Computed values

Task: estimate the PET-OMAD-S (machine-learned potential) result for α-Nb$_2$C (Pnma, No. 62) (+0.75% biaxial strain in the (001) plane).
Answer: volume 13.9 Å³ per atom

Q: What does PBEsol+D3(BJ) give for SiO$_2$ (Cc, No. 9)?
A: The volume is 13.1 Å³ per atom.
When it is measured, the volume is 14.74 Å³/atom (diffraction).